DFT results

TASK run on GaIn₃SSe₂Te [#10], under +2.25% shear between [100] and [010] finished: calculated VBM–CBM gap = 1.47 eV
PBEsol+DMFT run on MnOs3Al2 [Cmmm], at 8 GPa finished: calculated VBM–CBM gap = 0.00 eV
HISS run on Ni₄ScZn [#216] finished: calculated VBM–CBM gap = 0.00 eV
r²SCAN run on ZrRuFeSn [P4/nmm] (remark: doubtful: the gap is so narrow that the bands may be crossed or inverted) finished: calculated VBM–CBM gap = 0.08 eV
M06-2X run on YP₅ (yttrium pentaphosphide) [#11], +3% [100] uniaxial strain finished: calculated VBM–CBM gap = 2.72 eV
mBJ run on Sc3AlN4 [Cmmm] finished: calculated VBM–CBM gap = 1.26 eV
GGA-PBEsol run on CeFe₂Mg₃ [#191] (remark: doubtful) finished: calculated VBM–CBM gap = 0.00 eV
GGA-PBEsol run on C₃In₅N [#186], biaxial ε_∥ = -1.5%, (101̄0) plane finished: calculated VBM–CBM gap = 0.00 eV
vdW-DF-cx run on PtF₂ (platinum difluoride) [#205] finished: calculated VBM–CBM gap = 0.00 eV
HSE12s run on IrSn₂ [#225], biaxial ε_∥ = +1.5%, (110) plane finished: calculated VBM–CBM gap = 0.00 eV [expt.: unstrained IrSn2 (Fm-3m): band gap 0 eV (a metal, no gap)]
HSE run on Be₄FePb [#216] finished: calculated VBM–CBM gap = 0.00 eV
HSE06+D3(BJ) run on CH8N4O4Te [P-1] finished: calculated VBM–CBM gap = 4.47 eV
HISS+SOC run on Bi2Te3-type indium(III) telluride, under 1 GPa finished: calculated VBM–CBM gap = 0.00 eV [expt.: In2Te3 (F-43m) at ambient pressure: band gap 1.0 eV (298 K)]
LDA run on AlTiZn [#194], -2% [11̄00] uniaxial strain finished: calculated VBM–CBM gap = 0.00 eV
r²SCAN run on Ni₂PtSi [#119], in the PtNi₂Ga lattice finished: calculated VBM–CBM gap = 0.00 eV
sX-LDA run on Cl₈Hg₂K₂Pd [#12], biaxial ε_∥ = +3%, (100) plane finished: calculated VBM–CBM gap = 3.41 eV
PBE0 run on Cd₅HgS₅Te [#156], under 2 GPa (remark: doubtful: the result may owe much to the strain of another method's geometry) finished: calculated VBM–CBM gap = 1.04 eV
GGA-PBEsol run on BaSb₂O₆ (barium antimonate) [#15] (remark: doubtful: it relaxed to a cell whose proportions differ from the given one's by over 8%) finished: calculated VBM–CBM gap = 2.50 eV
GGA-PBEsol run on CoGdPb₅ [#123], biaxial ε_∥ = +1%, (001) plane finished: calculated VBM–CBM gap = 0.00 eV
GGA-PBEsol run on AsGd₃O₇ [#20] finished: calculated VBM–CBM gap = 2.19 eV
r²SCAN run on CuF₆GaIn [#149] (remark: doubtful: a missing or small moment may come from starting with too little spin, or none) finished: calculated VBM–CBM gap = 0.00 eV
r²SCAN run on TaAs₂ (tantalum diarsenide) [#12], +1.5% [010] uniaxial strain finished: calculated VBM–CBM gap = 0.00 eV
PBEsol+DMFT run on FeLiO₃Zn [#5] finished: calculated VBM–CBM gap = 3.50 eV
vdW-DF2 run on C₄H₁₀N₄S₂ [#2], under 4 GPa finished: calculated VBM–CBM gap = 3.19 eV
WC run on Ni₂P₂Sr [#139], biaxial ε_∥ = +1.2%, (110) plane finished: calculated VBM–CBM gap = 0.00 eV [expt.: unstrained Ni2P2Sr (Immm): band gap 0 eV (a metal, no gap)]
B3LYP run on Bi₂N₂Pb₃Sr₃ [#164] (remark: doubtful) finished: calculated VBM–CBM gap = 0.65 eV
GGA-PBEsol run on AgF₆Pt [#148], uniaxial strain ∥ [11̄00]: +3%, transverse dimensions constant finished: calculated VBM–CBM gap = 0.00 eV
MS1 run on BiSc₂Se [#160] finished: calculated VBM–CBM gap = 0.00 eV
HSE06@PBE run on Bi₂Sb₂SeTe₅ [#8], under +4.5% shear between [100] and [010] finished: calculated VBM–CBM gap = 0.46 eV
HSE12s run on CrSe₄Zn₃ [#215], non-spin-polarized (remark: doubtful) finished: calculated VBM–CBM gap = 1.78 eV
HISS run on Kr (krypton) [#225], under 8 GPa finished: calculated VBM–CBM gap = 9.90 eV [expt.: Kr (solid, Fm-3m) at ambient pressure: band gap 11.7 eV (20 K, optical absorption)]
HISS run on TaGe₂ (tantalum digermanide) [#62] finished: calculated VBM–CBM gap = 0.00 eV [expt.: TaGe2 (phase not stated): band gap 0 eV (metallic, no gap)]